First-principles data

In experiments on MnTe (P63/mmc), the volume is 25.20 Å³/atom (diffraction).
Q: What does vdW-DF-C09 give for MnTe [Cmc2<sub>1</sub>, no. 36]?
A: The mean atomic volume is 29.5 Å³/atom.

Task: estimate the GGA-PBEsol result for PbCdSnTe3 [P3m1] (remark: without LO-TO splitting).
Answer: highest phonon wavenumber at q = 0 (without LO–TO splitting) 129 cm-1

Q: What does DFT-LDA give for zinc-blende CdS (+2% strain along the [001] axis, no transverse cell relaxation)?
A: The strain energy is 2.374 meV/atom and the tension-positive uniaxial stress is 1.539 GPa.

Q: What does r2SCAN meta-GGA give for Al6P2AsSb3 [P3m1] (+1.5% biaxial strain in the (11-20) plane) (remark: without LO-TO splitting)?
A: The highest phonon wavenumber at q = 0 (without LO–TO splitting) is 426 cm-1.